Simulation summary

| formula | space group | case | theory | V/N [Å3/atom] | experiment |
|---|---|---|---|---|---|
| tetragonal lead titanate | - | under biaxial strain of +0.5% in the (001) plane | DFT (PBEsol) | 12.6 | unstrained PbTiO3 (P4mm): volume 12.66 Å³/atom (90 K, diffraction) |
| MgCu2O4 | I41/a | - | SevenNet-l3i5 (machine-learned potential) | 10.0 | - |